According to r2SCAN meta-GGA, rhombohedral CdGePSb (R3m) (remark: doubtful: it includes the strain energy of another functional's geometry) has a heat of formation of 0.19 eV atom⁻¹.
At the DFT-LDA level, monoclinic GePdPt<sub>3</sub>Si<sub>3</sub> (Pm) (+2% strain along [100], no Poisson relaxation) shows a N(E) within ~0.2 eV of E<sub>F</sub> of 0.240 states/eV per atom, an energy difference ΔE with respect to the unstrained lattice of 4.493 meV per atom and a stress along the uniaxial loading direction (positive for tension) of 5.070 GPa.
According to GFN1-xTB (tight binding), α-Sn (remark: without LO-TO splitting) has a highest Γ-point phonon frequency of 214 1/cm. Experimentally, Sn (diamond cubic (alpha-Sn), Fd-3m) has a highest zone-centre phonon of 198 cm⁻¹ (film, 300 K, Raman spectroscopy).
At the DFT (PBEsol) level, trigonal AsGa<sub>3</sub>P<sub>2</sub> (P3m1) (+0.8% equibiaxial strain in (0001)) shows a directional harmonic mean hole mass ⟨1/m<sub>h</sub>*⟩⁻¹ of 0.163 m_e, an energy difference ΔE with respect to the unstrained lattice of 1.408 meV per atom and a ⟨σ<sub>∥</sub>⟩ (tension positive) of 1.449 GPa.
According to AM05, antifluorite Mg2Sn (Fm-3m) has a Hill-averaged shear modulus G<sub>H</sub> of 29.64 GPa, a VRH Young's modulus of 72.69 GPa, a C<sub>11</sub> of 78.73 GPa, a C<sub>12</sub> of 27.02 GPa, a C<sub>44</sub> of 32.46 GPa and a ν<sub>VRH</sub> of 0.226. In experiments on it, the shear modulus is 34.2 GPa (single crystal, isotropic average of measured single-crystal elastic constants), the C11 is 82.4 GPa, the C12 is 20.8 GPa (300 K) and the C44 is 36.6 GPa (300 K).
At the DFT (PBEsol) level, Ti3MoSi3Ge (Pmm2) (-1.2% biaxial strain in the (001) plane) shows a length of lattice vector a of 3.457 Å, a b lattice parameter of 4.369 Å, a c-axis length of 7.611 Å, a ρ<sub>calc</sub> of 5.727 g/cm³, a mean nearest-neighbor separation of 2.557 Å and a min. Ge–1NN distance of 2.607 Å.
At the CHGNet 0.3.0 (machine-learned potential) level, CsCl-type BeNi shows an average volume per atom of 8.8 Å3/atom.
At the HSE06@PBE level, rock-salt ZnO (Fm-3m) (+1.6% biaxial strain in the (001) plane) shows a computed bandgap energy of 2.55 eV. In the lab, unstrained ZnO (phase not stated) shows a band gap of 3.37 eV (intrinsic ZnO).